HfNb4C2N3 [R3m, #160] by PBE -> density of electronic states g(E) within roughly 0.2 eV on either side of the Fermi level 0.329 states/eV per atom
ordered W0.5Mo0.5Se2 [Pmma, #51] by PBE+D3(BJ) (remark: doubtful) -> static dielectric constant 14
Na2TaNbO6 [R3, #146] by LDA -> average electron effective mass 0.60 m_0
alpha-CsPbBr3, +1.5% axial strain in the [110] direction by r2SCAN -> calculated energy gap 2.0 eV
MoRuSi [F-43m] by MACE-MPA-0 (machine-learned potential) -> cell volume per atom 17 Å³/atom
MnFePd3Ni3 [P-4m2, #115], (100) plane strained biaxially by -0.8% by PBEsol -> c-axis lattice parameter 7.345 angstrom, mass density 10.11 g/cm^3, mean nearest-neighbor separation 2.532 angstrom, shortest Mn–neighbor distance in the first coordination shell 2.604 angstrom, maximum first-shell Mn–neighbour separation r_max 2.706 angstrom, lattice strain perpendicular to the (100) planes 0.967 %
2H-LiNbS2, pressure: 2 GPa by PBE -> static dielectric constant 15
InN [P63/mmc, #194] by PBEsol -> mass density 8.317 g/cm^3, mean nearest-neighbor separation 2.345 angstrom, cell parameter a 3.248 angstrom, c-axis lattice parameter 5.629 angstrom, minimum nearest-neighbour distance for In 2.345 angstrom [measured: InN (wurtzite, P63mc): density = 6.88 g/cm³ (300 K)]
HfN [F-43m, #216] by PET-OMAD-S (machine-learned potential) -> GH 74.50 GPa, Young's modulus (Voigt–Reuss–Hill average) 198.2 GPa, energy per atom referenced to the P63/mmc structure 305.3 meV per atom, Poisson's ratio (Voigt–Reuss–Hill average) 0.330, longitudinal sound velocity vl (polycrystalline) 5.137 km s⁻¹, transverse acoustic velocity vT in polycrystalline form 2.588 km s⁻¹ [measured: HfN (cubic, Fm-3m): shear modulus = 202 GPa, Poisson's ratio = 0.25; HfN (fcc, Fm-3m): Young's modulus = 530 GPa]
natrite (Na2CO3) by HSE06@PBE -> calculated energy gap 5.7 eV
tetragonal perovskite BaTiO3, (100) plane strained biaxially by +1.5% by rigid-ion Morse (force field) (remark: doubtful) -> cell volume per atom 13 Å³/atom [measured: unstrained BaTiO3 (P4mm): volume = 12.81 Å³/atom (298 K, diffraction)]
HfO2 [P3121, #152] by r2SCAN -> cell volume per atom 24 Å³/atom [measured: HfO2 (P21/c): volume = 11.53 Å³/atom (diffraction)]